DFT (r2SCAN) run on Li4ON2 (space group P4/mmm, #123) finished: calculated bandgap = 2.03 eV
r²SCANh run on VRhCa2O6 (space group P2_1/c, #14) finished: calculated bandgap = 1.41 eV
hybrid DFT (HSE06) run on Os3P3Te2Se (space group P2_1/c, #14) finished: calculated bandgap = 1.98 eV
hybrid DFT (HSE06) run on InSc3O6 (space group Pcca, #54) finished: calculated bandgap = 5.00 eV
DFT (r2SCAN) run on SnZr3O8 (space group I-42m, #121) finished: calculated bandgap = 4.46 eV
HSEsol run on AlNd3S6 (space group Cmc2_1, #36) (remark: 4f levels left out) finished: calculated bandgap = 2.85 eV
r²SCAN+rVV10 run on chalcopyrite ZnGeSb2 (space group I-42d, #122) (remark: without spin-orbit coupling) finished: calculated bandgap = 0.23 eV
hybrid DFT (HSE06) run on CuSiB6 (space group Pbca), no spin finished: calculated bandgap = 1.83 eV
hybrid DFT (HSE06) run on CdNa4P2 (space group P2_1/m, #11) finished: calculated bandgap = 0.84 eV
hybrid DFT (HSE06) run on MgLaAsO (space group P4/nmm, #129) finished: calculated bandgap = 1.96 eV
an optimally tuned hybrid with spin-orbit coupling run on YPO4 (space group P21/c) finished: calculated bandgap = 9.20 eV [observed: YPO4 (I41/amd): optical gap = 8.55 eV (powder, 7 K, exciton peak in VUV luminescence excitation spectrum)]
hybrid DFT (HSE06) run on PtAg2O3 (space group C2/m, #12) finished: calculated bandgap = 1.14 eV
GW (G0W0 from HSE06) run on Cu2K2SeS (space group P-6m2, #187), start: HSE06 finished: calculated bandgap = 1.70 eV
hybrid DFT (HSE06) run on Ta2YbO6 (space group Pnma, #62) finished: calculated bandgap = 0.93 eV
r²SCAN+rVV10 run on MgZnTe3 (space group Pnma) finished: calculated bandgap = 1.09 eV
G0W0 with spin-orbit coupling run on barium perrhenate (space group P-3, #147) finished: calculated bandgap = 7.70 eV
r²SCAN+rVV10 run on Tl2ZnSnTe4 (space group I-42m) finished: calculated bandgap = 0.53 eV
r²SCANh run on double perovskite barium magnesium tungstate (space group Fm-3m, #225) finished: calculated bandgap = 4.18 eV
r²SCAN+D4 run on Y2NCl2 (space group P-3m1, #164) finished: calculated bandgap = 0.00 eV
DD-RSH-CAM with spin-orbit coupling run on KCuAl2Te4 (space group I-4) finished: calculated bandgap = 1.86 eV
hybrid DFT (HSE06) run on NaSbTeSe (space group R3m, #160) finished: calculated bandgap = 1.32 eV
hybrid DFT (HSE06) run on HfAlLaSrO6 (space group R3, #146) finished: calculated bandgap = 6.11 eV
HSE06+D3 run on aluminum monoselenide (space group P6_3/mmc, #194) finished: calculated bandgap = 1.62 eV
DFT (r2SCAN) run on pyrite-type osmium diselenide finished: calculated bandgap = 0.00 eV